Calculated properties

Ag1 Cu1 Zr2 (P4mm, No. 99) / HSE06 / average volume per atom 19 Å³/atom
Ta2Ni (P4/nmm) / MACE-MPA-0 (machine-learned potential) / average volume per atom 16 Å³/atom; vs measured: Ta2Ni (I4/mcm): volume = 15.69 Å³/atom (diffraction)
Zn3AgCu2 (P4/mmm) / r2SCAN / crystal density 8.851 g/cc / mean nearest-neighbour distance 2.575 angstrom / cell length a 2.836 angstrom / c 10.06 angstrom / average distance from the Zn site to the atoms in its nearest-neighbour shell 2.697 angstrom
B2 In1 Se1 Zr4 (P-6m2, No. 187), on the lattice of Zr4InC2Se / LDA / calculated band gap Eg 0.0 eV
As1 Rb1 Se3 (Immm, No. 71) / PBEsol / average volume per atom 30 Å³/atom
V1 W2 (I4/mmm, No. 139), +4.5% shear strain between [001] and [110] / optB88-vdW (remark: without LO-TO splitting) / highest optical phonon frequency at Γ 303 cm⁻¹
Hf1 N1 Nb2 (P4/nmm, No. 129), +3% biaxial strain in the (001) plane / HSE06 / calculated band gap Eg 0.0 eV
Hf1 Zn3 Zr2 (P4/mmm, No. 123) / PBEsol / formation enthalpy -0.3 eV/atom
Bi2 Sc1 V2 Zr1 (I4mm, No. 107) / HSE12s / DOS within ~0.2 eV of EF 0.533 states/eV per atom
SiSn (Pmma), +2.4% biaxial strain in the (001) plane / PET-OMAD-S (machine-learned potential) / E(ε) − E(0) 6.839 meV per atom / avg. in-plane stress (+ = tension) 1.696 GPa
Ba2SbZnN (P4/mmm) / HISS+SOC / calculated band gap Eg 0.0 eV
FrKBrCl (P2/m) / r2SCAN / formation enthalpy -2.1 eV/atom
Ca4 S1 Se7 Si2 (Pm, No. 6) / PBEsol (remark: without LO-TO splitting) / highest optical phonon frequency at Γ 474 cm⁻¹
cubic CsVF3 / PBEsol+DMFT / largest long-lived d-shell local moment in the paramagnetic state 2.970 μB / max. d-shell μ_inst 3.003 μB
Al2 Te3 (P3m1, No. 156) / HSE06+D3(BJ) / calculated smallest valence-to-conduction band gap at the same k-point 1.637 eV; vs measured: Al2 Te3 (wurtzite, P63mc): optical gap = 2.2 eV (300 K)
D019 Mn3Ge, -1.5% uniaxial strain along [0001] / HSE06 (remark: without LO-TO splitting) / highest optical phonon frequency at Γ 245 cm⁻¹
Br2 Gd1 H1 (P63/mmc, No. 194) / LDA+U / electron effective mass m* 0.91 m_0
C1 Hf2 N4 (P-3m1, No. 164) / HISS / calculated band gap Eg 4.1 eV
Ga1 Mg2 Si1 (Amm2, No. 38), -0.75% uniaxial strain along [100] / PBEsol / calculated band gap Eg 0.0 eV
HfSSe (P3m1), at 2 GPa / evGW0@r2SCAN / calculated band gap Eg 1.1 eV
Mo2 S7 Se1 W2 (P3m1, No. 156), -0.75% biaxial strain in the (0001) plane / PET-OMAD-S+D3(BJ) (machine-learned potential) / softest optical mode frequency at q = 0 (negative if unstable) 23.60 cm⁻¹
Ga1 In2 P3 (I-4m2, No. 119), -0.75% biaxial strain in the (001) plane / LDA / average volume per atom 23 Å³/atom
BaYS2F (P4/mmm) / PET-MAD-S 1.6+D3(BJ) (machine-learned potential) (remark: without LO-TO splitting) / highest optical phonon frequency at Γ 457 cm⁻¹
K1 Rh1 Se2 (R-3m, No. 166) / GW (G₀W₀@HSE06) / calculated band gap Eg 1.9 eV
B4 Ir1 (R-3m, No. 166) / PBEsol / resistivity–mean free path product in the basal plane 12.26 10⁻¹⁶ Ω m² / ρλ product along [001] 11.19 10⁻¹⁶ Ω m² / Poisson's ratio from the Hill-averaged bulk and shear moduli 0.333 / speed of sound (longitudinal, polycrystalline) 6.570 km/s / polycrystalline shear wave velocity 3.287 km/s / θD from elastic constants 542.7 K
ordered In0.8Ga0.2As (Imm2, No. 44) / PBEsol / softest optical mode frequency at q = 0 (negative if unstable) 44.46 cm⁻¹
F4 Mg1 Rb1 Tl1 (I4mm, No. 107) / HSE06+BSE / binding energy Eb of the lowest-energy direct exciton 0.970 eV / lowest optically allowed excitonic transition energy 4.381 eV / refractive index n at 589 nm with electron-hole interaction 1.811
InAlN2 (R-3m), +1.6% biaxial strain in the (11-20) plane / PBEsol on HSE06 bands + spin-orbit coupling / isotropic average of the electron mobility at room temperature 1105 cm² V⁻¹ s⁻¹ / electron mobility at room temperature averaged over directions in the strained plane 1149 cm² V⁻¹ s⁻¹ / electron mobility μ⊥ (perpendicular to the strained plane, T = 300 K) 1016 cm² V⁻¹ s⁻¹ / isotropically averaged hole mobility (T = 300 K) 48.58 cm² V⁻¹ s⁻¹ / hole mobility at room temperature averaged over directions in the strained plane 52.04 cm² V⁻¹ s⁻¹ / hole mobility μh normal to the plane of strain at room temperature 41.67 cm² V⁻¹ s⁻¹
Co2 Cu1 Si2 (P4/mbm, No. 127) / SCAN+rVV10 / DOS within ~0.2 eV of EF 0.289 states/eV per atom
La1 O4 Sb1 (I41/a, No. 88) / HSE06 / c33 168.1 GPa / c44 39.48 GPa / Poisson's ratio from the Hill-averaged bulk and shear moduli 0.338 / speed of sound (longitudinal, polycrystalline) 5.347 km/s / polycrystalline shear wave velocity 2.645 km/s / θD from elastic constants 364.1 K
Ga1 Ru3 Sc2 (Cmmm, No. 65), on the lattice of Sc2Ru3Sn / PBEsol / resistivity ρ at 300 K 23 micro-ohm cm
Mg1 Nb2 O6 (C2/m, No. 12) / HSE12s+SOC (remark: doubtful: the cells may differ in a second way, such as a distortion that only some of them made, so their differences needn't come from the stated change) / average volume per atom 12 Å³/atom; vs measured: Mg1 Nb2 O6 (Pbcn): volume = 11.31 Å³/atom (diffraction)